Calculated properties

Within GGA-PBEsol, intermetallic ZrNi<sub>2</sub>Zn in P6<sub>3</sub>/mmc is found to have a formation energy of -0.45 eV per atom.

Within r²SCAN, LiSbS<sub>2</sub> in Fdd2 is found to have an electron effective mass of 0.37 electron masses.

Within r2SCAN+rVV10, Cs2Ga2I3Br3 in R3m is found to have a formation energy of -1.24 eV per atom.

Within GGA-PBEsol, hafnium iridium silicide (Hf<sub>2</sub>IrSi<sub>2</sub>) in P4/mbm is found to have a theoretical band gap of 0.00 eV.

Within r²SCAN, intermetallic NaMg<sub>4</sub>TlGa<sub>2</sub> in I4/mcm is found to have a formation energy of -0.05 eV per atom.

rubidium sodium silver arsenide (RbNa<sub>2</sub>Ag<sub>3</sub>As<sub>2</sub>) in R-3m was studied in r2SCAN+rVV10, where its density equals 5.17 g/cm³, its energy above competing phases equals -4 meV/atom and its cohesive energy equals 2.72 eV/atom.

MgCl2 in Pnma (gap: HSE06, wavelength: 589, thickness: 500) was studied in r2SCAN+rVV10, where its theoretical Kane energy of the transition across the least direct gap equals 0.00 eV.

In experiments on Li4SnS4 (Pnma), the band gap is 3.54 eV (orthorhombic). Within r²SCAN, orthorhombic lithium orthothiostannate is found to have a theoretical band gap of 2.87 eV.

PtGaSe in P21/c was studied in HSE, where its volume equals 18.6 Å³ per atom.

Cs3Rb(O2)2 in Pmm2 was studied in r2SCAN+rVV10, where its magnetic moment equals 0.00 μB per atom.

In experiments on NaAlF4 (Cmcm), the volume is 11.84 Å³/atom (diffraction). sodium tetrafluoroaluminate in P2<sub>1</sub>/m was studied in r²SCAN, where its volume equals 11.1 Å³ per atom.

Ca2ScNbO6 in P21/c was studied in r²SCAN, where its formation energy equals -3.42 eV per atom.

Within r²SCAN, silver tricyanomethanide in Ima2 is found to have a formation energy of 0.50 eV per atom.

ordered Rb<sub>0.5</sub>Na<sub>0.5</sub>NbO<sub>3</sub> in R3m was studied in r2SCAN+rVV10, where its formation energy equals -2.75 eV per atom.

AgRh(CO3)2 in P63/m was studied in r²SCAN, where its magnetic moment equals 0.00 μB per atom.

Within r²SCAN, Nb12SnGeSb2 in Fm-3 is found to have a bulk modulus of 178 GPa.

Within r²SCAN, holmium arsenide in Fm-3m (remark: 4f moments left out) is found to have a magnetic moment of 0.00 μB per atom.

When ZrSnTe (P4/nmm) is measured, the density is 7.826 g/cm³ (tetragonal, calculated from X-ray cell). Within vdW-DF3-opt2, zirconium tin telluride (ZrSnTe) in P4/nmm is found to have a density of 7.72 g/cm³, an energy above competing phases of -55 meV/atom and a states at Fermi level of 0.24 per eV per atom.

Within r²SCAN, HoCuAgIn in P4/nmm is found to have a formation energy of -0.39 eV per atom.

Within HSE, KAg(CN)<sub>2</sub> in P-31c is found to have a theoretical band gap of 4.34 eV.

Within r²SCAN, lithium zinc germanate in Pc is found to have a density of 4.16 g/cm³ and a cohesive energy of 4.53 eV/atom.

intermetallic Ti<sub>3</sub>In<sub>4</sub> in I4/mmm was studied in r²SCAN, where its density equals 7.17 g/cm³, its cohesive energy equals 3.55 eV/atom and its states at Fermi level equals 0.569 per eV per atom.

Within anisotropic Eliashberg theory in r2SCAN, Y<sub>2</sub>ON in I4<sub>1</sub>/amd is found to have a superconducting temperature by anisotropic Eliashberg theory in r2SCAN of 1.0 K.

Within r2SCAN+rVV10, Ag3VO4 in I-42m is found to have a magnetic moment of 0.00 μB per atom.